First-principles data

Compound; Symmetry; Method; Result; expt.
stannite Ag2CdGeSe4; I-42m; HSE; computed lowest direct bandgap 0.87 eV; -
monoclinic copper magnesium indium sulfide (Cu2MgIn2S5); Cm, monoclinic; HSE; "computed lowest direct bandgap 1.26 eV; computed band gap in the presence of spin-orbit coupling 1.25 eV"; -
GaAlAsP; I212121; HSE; "computed lowest direct bandgap 2.20 eV; computed band gap in the presence of spin-orbit coupling 2.07 eV"; -
orthorhombic NaLi2BO3; Pmmn, orthorhombic; HSE; computed lowest direct bandgap 6.39 eV; -
orthorhombic BaSrSiS4; Pnma, orthorhombic; HSE; "computed lowest direct bandgap 4.00 eV; computed band gap in the presence of spin-orbit coupling 4.00 eV; D_calc 3.61 g/cm³; decomposition energy (negative if stable) 34 meV/atom"; -
tetragonal ordered Sn0.5Ge0.5O2; I4_1md, tetragonal; r²SCAN; computed lowest direct bandgap 1.85 eV; -
trigonal SrPbLa8Si6O26; P3, trigonal; HSE; computed lowest direct bandgap 6.14 eV; -
rhombohedral ordered Sb2Te1.5Se1.5; R3m, rhombohedral; HSE; computed lowest direct bandgap 0.25 eV; -
monoclinic barium gallium nitride (Ba3Ga3N5); C2/c, monoclinic; HSE; computed lowest direct bandgap 2.65 eV; -
Cs3Ca2F7; I4/mmm; r²SCAN; computed lowest direct bandgap 7.30 eV; -
cubic BaSrZnWO6; F-43m, cubic; HSE; "computed lowest direct bandgap 4.60 eV; computed band gap in the presence of spin-orbit coupling 4.41 eV"; BaSrZnWO6 (Fm-3m): band gap = 3.5 eV (powder, 295 K, diffuse reflectance)
BaGa2Se4; Cccm; r²SCAN; computed lowest direct bandgap 2.37 eV; -
NaCl-type gallium(III) nitride; -; HSE; "computed lowest direct bandgap 4.14 eV; computed band gap in the presence of spin-orbit coupling 1.90 eV"; "GaN (hexagonal (C6v)): band gap = 3.5 eV (single crystal, direct); GaN (wurtzite, P63mc): band gap = 3.39 eV (298 K)"
Ag2BeSiS4; I-4; HSE; computed lowest direct bandgap 3.52 eV; -
defect chalcopyrite cadmium gallium sulfide; -; HSE; computed lowest direct bandgap 3.37 eV; smallest direct gap = 3.25 eV (thiogallate, 300 K, forbidden transition, optical)
monoclinic bismuth scandium oxide (BiScO4); P2/c, monoclinic; HSE; "computed lowest direct bandgap 2.65 eV; computed band gap in the presence of spin-orbit coupling 2.67 eV"; -
tetragonal magnesium gallium tin arsenide (MgGa2SnAs4); I-42m, tetragonal; r2SCAN+rVV10; computed lowest direct bandgap 0.82 eV; -
tetragonal barium tungsten oxide; -; HSE; computed lowest direct bandgap 6.39 eV; -
tetragonal ordered Mg0.8Zn0.2S; I-4m2, tetragonal; HSE; computed lowest direct bandgap 4.15 eV; -
orthorhombic Ti3GeO8; C222, orthorhombic; HSEsol; "computed lowest direct bandgap 4.07 eV; D_calc 4.38 g/cm³; decomposition energy (negative if stable) 32 meV/atom"; -
double perovskite NaLaMgWO6; C2/m, monoclinic; HSE; computed lowest direct bandgap 4.70 eV; -
orthorhombic Ga2GeO5; Cmcm, orthorhombic; HSE; computed lowest direct bandgap 4.76 eV; -
BaGe7P10; P1; HSE; "computed lowest direct bandgap 1.55 eV; computed band gap in the presence of spin-orbit coupling 1.33 eV"; -
rhombohedral intermetallic Li3Mg5PbBi3; R3m, rhombohedral; HSE; "computed lowest direct bandgap 0.49 eV; computed band gap in the presence of spin-orbit coupling 0.00 eV"; -